Formula & Symmetry & System & Functional & Remark & Result & observed \\
\hline
Sr2SnO4 & Cmce & Fe substituting for Sn, 1 in 4 & RS-DDH & - & calculated widest gap near the Fermi level 2.544 eV; calculated gap between filled and empty levels 2.544 eV; net spin moment of the cell 4 μB; largest spin moment on one atom 3.505 μB & undoped Sr2SnO4 (Cmce): optical gap 4.6 eV (roughly, at an unstated temperature, by optical absorption) \\
K2AgVSe4 & Fddd & - & HISS & - & calculated widest gap near the Fermi level 2.339 eV; calculated gap between filled and empty levels 2.339 eV & - \\
Sr2SnS3Se & Ama2, No. 40 & - & LC-ωPBE & - & calculated widest gap near the Fermi level 8.444 eV; calculated gap between filled and empty levels 8.444 eV & - \\
Zn2SSe & Pm & neutral Se-on-S antisite (site 3 of 4), 32-atom cell & HLE16 & - & calculated widest gap near the Fermi level 2.859 eV; calculated gap between filled and empty levels 2.859 eV & - \\
beta1-K2ThF6 & - & Ba_K defect, on 1 of 12 sublattice sites & HSE06 & doubtful: the moment doesn't fit the electron count, so bands are partly filled on this k-mesh & calculated widest gap near the Fermi level 8.661 eV; calculated gap between filled and empty levels 0.000 eV; net spin moment of the cell 0.750 μB; largest spin moment on one atom 0.066 μB & - \\
HgMnF6 & R-3, No. 148 & - & HSE06 & - & calculated widest gap near the Fermi level 4.402 eV; calculated gap between filled and empty levels 4.402 eV; largest spin moment on one atom 2.674 μB & - \\
In3GaTe2Se2 & P3m1, No. 156 & V_Se^{0} defect (site 1 of 4), supercell size: 48 atoms & r2SCAN0 & doubtful & calculated widest gap near the Fermi level 0.524 eV; calculated gap between filled and empty levels 0.524 eV & - \\
Cd3Zn3S2Se4 & Pm & - & HLE16 & - & calculated widest gap near the Fermi level 2.046 eV; calculated gap between filled and empty levels 2.046 eV & - \\
NaAu3TiTe4 & P-43m, No. 215 & Se_Te defect, 25% Se-doped & TPSSh & - & calculated widest gap near the Fermi level 1.103 eV; calculated gap between filled and empty levels 1.103 eV & - \\
Ca2SnO4 & Pbam, No. 55 & - & GW (G0W0@HSE06) & - & calculated widest gap near the Fermi level 5.243 eV; calculated gap between filled and empty levels 5.243 eV & band gap 5.05 eV \\
Sr2GeO4 & Fddd, No. 70 & Si_Ge defect, on 1 of 4 sublattice sites & vdW-DF2 & - & calculated widest gap near the Fermi level 3.098 eV; calculated gap between filled and empty levels 3.098 eV & - \\
Mo2SeTe3 & P2/m, No. 10 & I_Se defect, on 1 of 4 sublattice sites & HSE06 & - & calculated widest gap near the Fermi level 0.606 eV; calculated gap between filled and empty levels 0.000 eV & - \\
HfSn4S9Se & - & neutral S vacancy (site 9 of 9) in a sheet, 30-atom cell & N12-SX & - & calculated widest gap near the Fermi level 1.032 eV; calculated gap between filled and empty levels 1.032 eV & - \\
Sn2GeSi9 & Pmm2, No. 25 & - & LAK & - & calculated widest gap near the Fermi level 0.491 eV; calculated gap between filled and empty levels 0.491 eV & - \\
Sc3InGaN5 & Imm2 & Cd substituting for In, 1 in 5 & MS-B86bl & - & calculated widest gap near the Fermi level 1.333 eV; calculated gap between filled and empty levels 0.000 eV & - \\
Ba3SiI2 & Fddd, No. 70 & Ge_Si defect, on 1 of 4 sublattice sites & HSE06 & - & calculated widest gap near the Fermi level 0.655 eV; calculated gap between filled and empty levels 0.655 eV & - \\